Computed values

ordered Hf0.25Zr0.25Ti0.5Se2 [P3m1], -1% biaxial strain in the (0001) plane
functional: r2SCAN+D3(BJ)
strain normal to the (0001) plane: 0.530 %

MoSiC2 [P6_3mc], at 5 GPa
functional: PET-OMAD-S (machine-learned potential)
volume: 11.2 Å³/atom

ordered K1.5Na0.5TeO3 [P-3], -1.2% biaxial strain in the (0001) plane
functional: optB86b-vdW
calculated band gap: 3.55 eV

TiSiO4 [Pmn2_1]
functional: r2SCAN
remark: doubtful: it includes the strain energy of another functional's geometry
formation energy: -3.08 eV/atom

WTi3Si4 [Pm]
functional: PBEsol
shortest distance from Si to its first shell of neighbours: 2.386 Å
longest distance from Si to its first shell of neighbours: 2.721 Å

Sr2HfFeO6 [Fm-3m], +1.6% biaxial strain in the (001) plane
functional: LDA
net magnetic moment: 0.20 μB/atom

ordered Mg0.5Zn1.5PbSe3 [P31m]
functional: LDA
mean electron effective mass: 0.38 m_e

CaPbHfTiO6 [P-42_1m]
functional: revPBE
remark: doubtful: it includes the strain energy of another functional's geometry
energy relative to the I-4 order: 1.616 meV/atom

1T-TiSe2, +0.5% biaxial strain in the (0001) plane
functional: vdW-DF-cx
volume: 21.8 Å³/atom
experimental value: unstrained TiSe2 (P-3m1): volume = 21.60 Å³/atom (diffraction)

Ru2PtNiSi4 [Pm]
functional: PBE
density of states within about 0.2 eV of the Fermi level: 0.269 states/eV per atom

Ca4FeVO8 [Cmmm]
functional: r2SCAN
calculated gap between filled and empty bands at the mesh's k-points, which can be wider than the band gap (0 if under 0.1 eV): 0.53 eV

Ti2NbCAs2 [P3m1]
functional: PBE
remark: doubtful: it includes the strain energy of another functional's geometry
formation energy: -0.68 eV/atom

TiZrSe2Te2, sheet
functional: MS2
density of states within about 0.2 eV of the Fermi level: 0.229 states/eV per atom

ScZnInC2 [P-4m2]
functional: PET-OMAD-S (machine-learned potential)
bulk modulus: 97 GPa

rock-salt LiCl, +1% biaxial strain in the (001) plane
functional: PET-MAD-S 1.6 (machine-learned potential)
volume: 17.0 Å³/atom
experimental value: unstrained LiCl (Fm-3m): volume = 17.00 Å³/atom (diffraction)

beta′-AgZn [Pm-3m]
functional: PBE
volume: 16.0 Å³/atom
experimental value: volume = 15.72 Å³/atom (diffraction)

Sb2Te3 [R-3m], at 2 GPa
functional: PBE+D3(BJ)
lowest optical phonon at the zone centre (negative if imaginary): 57.19 cm⁻¹

HfPtSi [Pnma]
functional: PBE
density: 13.66 g/cm³
mean distance to the nearest neighbour: 2.572 Å
lattice constant a: 6.597 Å
lattice constant b: 3.908 Å
lattice constant c: 7.577 Å
mean distance from the Hf site to its 15 nearest neighbours: 3.052 Å
experimental value: a = 6.544, b = 3.88, c = 7.5 Å (X-ray diffraction, on the paper's own axes)

TaGe2 [P6_222]
functional: PBEsol
remark: without LO-TO splitting
highest zone-center phonon frequency: 252 cm-1

Mg5S4Se [I4/mmm]
functional: LDA
volume: 17.5 Å³/atom

Cd4BeSe2Te3 [Imm2]
functional: PBEsol
density: 5.681 g/cm³
mean distance to the nearest neighbour: 2.628 Å
lattice constant a: 4.329 Å
lattice constant b: 4.329 Å
lattice constant c: 31.18 Å
mean distance from the Be site to its 4 nearest neighbours: 2.506 Å

ordered Zr0.25Ti0.75Si2 [C222], +1.5% biaxial strain in the (001) plane
functional: PET-OMAD-S (machine-learned potential)
energy relative to the unstrained cell: 6.594 meV/atom
mean in-plane stress, positive in tension: 4.716 GPa

hcp Co [P6_3/mmc], -0.8% biaxial strain in the (0001) plane
functional: MEAM (force field)
energy relative to the unstrained cell: 1.679 meV/atom
mean in-plane stress, positive in tension: -3.106 GPa

alpha-NaAlO2, -1.2% biaxial strain in the (0001) plane
functional: PBE
static dielectric constant: 8.3